First-principles data

Ca7 Cd1 O8 (space group P4/mmm); r²SCAN; density: 3.96 g/cm³; energy above competing phases: 1 meV/atom; cohesive energy: 5.38 eV/atom
Re7CN2 (space group P63/mmc); r²SCAN; volume: 12 Å³ per atom
F2 Ga3 O6 Sb1 (space group Cmmm), (100) surface; band alignment in G0W0 (on r2SCAN's bands) (remark: about 0.3 eV more on a face of like energy); ionisation energy by G0W0: 9.80 eV; electron affinity by G0W0 at the most stable face: 5.56 eV
Cs1 N5 Y2 Zr2 (space group R3̄m), (0001) surface; r²SCAN; work function: 1.2 eV
RbTaW4S10 (space group Amm2); r2SCAN+rVV10; bulk modulus: 40 GPa
CsCl-type ScPt; revTPSS; formation energy: -1.2 eV per atom; vs measured: formation enthalpy = -209.6 kJ/mol
Cu16 O24 Si7 Sn1 (space group P1); B3LYP; calculated band gap: 2.5 eV
Mn1 Ru2 Ti1 V4 (space group P4/mmm); r²SCAN; formation energy: -0.4 eV per atom
Hf1 N2 Ti1 (space group R3̄m); r²SCAN; shear modulus: 178 GPa; Young's modulus: 439 GPa
Be1 Cu6 Er6 Si5 (space group P31m); r²SCAN; volume: 18 Å³ per atom
K1 Mo3 Na1 O10 (space group Pnma); r2SCAN+U; shear modulus: 26 GPa; Young's modulus: 64 GPa
β-MgCl2 (space group P-3m1); r2SCAN+rVV10; density: 2.40 g/cm³; cohesive energy: 3.69 eV/atom; vs measured: MgCl2 (R-3m): cohesive energy = 1032.4 kJ/mol, or 3.5666 eV per atom (298 K); MgCl2 (rhombohedral, R-3m): density = 2.32 g/cm³
CuPd7S8 (space group P2/m); r²SCAN; magnetic moment: 0.0 μB per atom
Ba4 Ir1 Pb12 (space group Im3̄m); GGA-PBEsol; bulk modulus: 45 GPa
Ca3YO3N (space group I-42m); r²SCAN; bulk modulus: 120 GPa
Nb1 O3 Ra1 (space group P6₃/mmc); r2SCAN+rVV10; shear modulus: 68 GPa; Young's modulus: 175 GPa